Calculated properties

* Pb₃SnS₄ (R3̄m): TPSSh calculated smallest direct gap 0.501 eV
* Cs₂TlInF₆ (Fm3̄m): HSE06 calculated smallest direct gap 5.948 eV
* wurtzite BP, +0.8% uniaxial deformation along [0001]: HSE06 calculated smallest direct gap 3.711 eV [expt.: BP (F-43m): smallest direct gap 4.25 eV (film, photo- and electroreflectance)]
* B2 SrTe: r2SCAN calculated smallest direct gap 0.897 eV [expt.: SrTe (Fm-3m): smallest direct gap 3.6 eV (optical spectroscopy)]
* O1-NiO₂, sheared by +3% between the [112̄0] and [0001] axes: RS-DDH calculated smallest direct gap 2.518 eV
* As₄S₇ (P1̄): HSE06+D3(BJ) calculated smallest direct gap 0.872 eV
* ZrPtGe (F-43m), -4.5% biaxial strain in the (001) plane, other dimensions held: HSE06 calculated smallest direct gap 2.476 eV
* Cs₂Li₂SeTe (P4mm): HSE06 calculated smallest direct gap 3.194 eV, hole mass (harmonic mean over directions) 0.839 m_e
* scheelite-type ScVO₄ (I4₁/a), (001) in-plane biaxial strain of +0.75%: r2SCANh calculated smallest direct gap 3.708 eV, energy relative to the unstrained cell 1.295 meV/atom, mean in-plane stress, positive in tension 2.635 GPa [expt.: unstrained ScVO4 (I41/amd): optical gap 3.49 eV (77 K, lowest band of the luminescence excitation spectrum)]
* Cd8SeTe7 (P-42m): evGW0@r2SCAN calculated smallest direct gap 1.661 eV
* TlIn₃H₄Te₄ (P1): r2SCAN+D3(BJ) calculated smallest direct gap 1.277 eV
* K₂CaCl₄ (C2/m), (010) in-plane biaxial strain of +2%: HSE06 calculated smallest direct gap 6.409 eV